DFT results

- post-aragonite calcium carbonate: HSE06 hybrid DFT computed bandgap energy 6.33 eV
- NbS2Cl2 (C2/m): r2SCAN+D4 computed bandgap energy 1.67 eV; vs expt.: band gap 1.89 eV (single crystal, 298 K, indirect, optical absorption)
- CaAl2Si2-type BaCd2As2 (P-3m1): HSE06 hybrid DFT computed bandgap energy 0.92 eV; vs expt.: band gap 0.73 eV (powder, photoluminescence)
- LiBeP (P4/nmm): evGW0 computed bandgap energy 2.15 eV